Computed values

1. MgZn3O4 in Cm, Cm order with 46% unlike pairs: HSE06@PBE theoretical bandgap 3.19 eV; vs experiment: MgZn3O4 (alloy, P63mc): band gap = 3.83 eV (film, optical absorption)
2. cubic perovskite AlLaO3: GW (G0W0 from PBE) theoretical bandgap 4.74 eV; vs experiment: AlLaO3 (perovskite, R-3c): band gap = 5.6 eV
3. hexagonal W2Mn3Si in P63/mmc, #194, FM state: DFT-PBEsol theoretical bandgap 0.00 eV
4. Cd3S2Se in Cm, -1.5% biaxial strain in the (100) plane: HSE06@PBE theoretical bandgap 1.75 eV